| Compound | Symmetry | System | Functional | Remark | Result | experiment |
|---|---|---|---|---|---|---|
| Ta-Ag-Cu compound TaAg₂Cu₃ | No. 99 | under an applied pressure of 4 GPa | r2SCAN+D3(BJ)-ATM | - | N(E) within ~0.2 eV of E_F 0.482 states/eV per atom | - |
| CaYPt2 | P4/mmm | -1.5% uniaxial strain along [001] | HSE06 | - | theoretical band gap 0.00 eV | - |
| Ta₂CSe₂ | No. 166 | - | rVV10 | - | N(E) within ~0.2 eV of E_F 0.200 states/eV per atom | - |
| V-In compound V₂In | No. 139 | ε_biax = -3% in the (001) plane | PET-MAD-S 1.6 (machine-learned potential) | - | lowest zone-center optical phonon frequency (negative if imaginary) 172.4 cm^-1 | - |
| Rb2NaAgTiSe4 | C222 | - | BEEF-vdW | - | shear sound speed (polycrystalline) 1.470 km/s; Debye temperature derived from elastic moduli 152.1 K | - |
| Mg₅SSeTe₃ | No. 160 | - | r2SCAN | - | electron effective mass 0.25 m0 | - |
| Zr₃SeS₅ | No. 146 | - | LDA | - | cell volume per atom 21.5 Å3/atom | - |
| V₄C₂AsSe | No. 187 | - | BEEF-vdW | - | cell volume per atom 12.2 Å3/atom | - |
| Al₃GaSb₂Bi₂ | No. 42 | - | HSE06 | doubtful | electron effective mass 0.11 m0 | - |
| MnFe2Al | Fm-3m | - | LDA | not the ground state; without LO-TO splitting | ω_max(Γ) 393 cm^-1 | - |
| potassium silver lead fluoride (KAgPbF₆) | No. 149 | - | PBEsol | - | bulk elastic modulus 21 GPa | - |
| Mg₂TeSe | No. 123 | 1/1 superlattice | MS-PBEl | - | theoretical band gap 1.11 eV | - |
| Ag₂HfCl₂Br₄ | No. 12 | - | PBEsol | - | formation enthalpy -1.09 eV atom⁻¹ | - |
| Ir-Rh compound Ir₃Rh | No. 221 | - | r2SCAN | - | cell volume per atom 14.1 Å3/atom | - |
| Zr2NbCN | C2 | - | r2SCAN-L | - | N(E) within ~0.2 eV of E_F 0.373 states/eV per atom | - |
| GaAl₃As₂PSb | No. 6 | - | HSE06 | - | theoretical band gap 0.97 eV | - |
| tin titanium oxide (SnTiO₃) | No. 11 | ε_biax = -2.4% in the (010) plane | r2SCAN+rVV10 | without LO-TO splitting | ω_max(Γ) 795 cm^-1 | unstrained SnTiO3 (R-3): highest zone-centre phonon 706 cm⁻¹ (powder, 300 K, Raman) |
| AgCuZnGeTe₄ | No. 82 | ε_biax = +0.75% in the (001) plane | r2SCAN | - | cell volume per atom 29.0 Å3/atom | - |
| wurtzite-stannite Cu₂ZnSiS₄ | - | under an applied pressure of 5 GPa | PBEsol | without LO-TO splitting | ω_max(Γ) 541 cm^-1 | - |
| Zr-Ag-In compound Zr₄Ag₃In | No. 123 | - | PBEsol | - | bulk resistivity at room temperature 25.4 μΩ-cm | - |
| LiHfPtTl | F-43m | - | HSE06 | - | bulk elastic modulus 139 GPa | - |
| rubidium potassium gold arsenide (RbKAuAs) | No. 11 | -2.25% biaxial (010) strain at constant perpendicular cell length | r2SCAN | doubtful | ε(0) 10.8 | - |
| Be₂SnGeAs₄ | No. 82 | ε_biax = +1% in the (001) plane | PET-OMat-S (machine-learned potential) | - | strain energy per atom 1.470 meV per atom; average in-plane normal stress (+ tensile, − compressive) 1.079 GPa | - |
| calcium platinum nickel germanide (Ca₂PtNiGe₂) | No. 115 | - | PBEsol | - | bulk elastic modulus 67 GPa | - |
| lithium oxide (LiO) | No. 62 | - | HSE06+BSE | - | E_B of the lowest-lying direct exciton 3.410 eV | - |
| Cd₅Hg₂S₆Se | No. 44 | [100] axis strained by +2%, remaining dimensions unchanged | r2SCAN | - | lowest zone-center optical phonon frequency (negative if imaginary) 19.85 cm^-1 | - |
| W-Ru-Co-Ni compound WRuCoNi | No. 47 | - | HSE06 | doubtful | Voigt–Reuss–Hill shear modulus 112.0 GPa; Hill-averaged Young's modulus 294.2 GPa; polycrystalline Poisson's ratio ν (Hill average) 0.313; longitudinal sound speed in the polycrystalline material 5.592 km/s; shear sound speed (polycrystalline) 2.916 km/s; Debye temperature derived from elastic moduli 416.5 K | - |
| Nb-Ag compound Nb₃Ag₂ | No. 69 | - | HSE06 | - | cell volume per atom 17.6 Å3/atom | - |
| Co2FeCu7 | Pm | - | AM05 | - | N(E) within ~0.4 eV of E_F 0.642 states/eV per atom; spin polarisation near the Fermi level -45.04 %; largest atomic spin magnetic moment 2.454 Bohr magnetons | - |
| Si₃GeSn₂ | No. 44 | - | PBEsol | - | cell volume per atom 24.9 Å3/atom | - |
| Pb₂CdSSe₂ | No. 164 | - | r2SCAN | - | volumetric mass density 7.556 g/cm3; mean NN distance 2.924 Å; unit-cell parameter a 4.204 Å; cell parameter along the c axis 10.29 Å; mean bond length between the Cd site and its 6 nearest neighbours 2.872 Å | - |
| BaSiP2O8 | C2/m | - | BEEF-vdW | - | hole effective mass m_h* harmonically averaged over directions 2.125 m0 | - |